When monoclinic Ti3SnO8 (P2) (-0.75% uniaxial deformation along [100]) is calculated with DFT (PBEsol), the electron effective mass is 1.48 m0.

We ran optB88-vdW on monoclinic Ba5YC6 (C2/m) (+1.5% axial strain along [010] at fixed cross-section) and found that its computed energy gap is 0.00 eV.

We ran PET-MAD-S 1.6 (machine-learned potential) on Zr3NbTi2Ge4 (Amm2) (-1.6% biaxial strain in the (100) plane) and found that its total energy per atom referenced to zero strain is 7.334 meV per atom and its direction-averaged in-plane stress σ_ip (positive for tension) is -4.187 GPa.

When cubic chromium monosilicide (P213) (-4.5% uniaxial deformation along [110]) is calculated with BEEF-vdW, the atomic volume is 11.8 Å³/atom. In experiments on unstrained CrSi (P213), the volume is 12.33 Å³/atom (diffraction).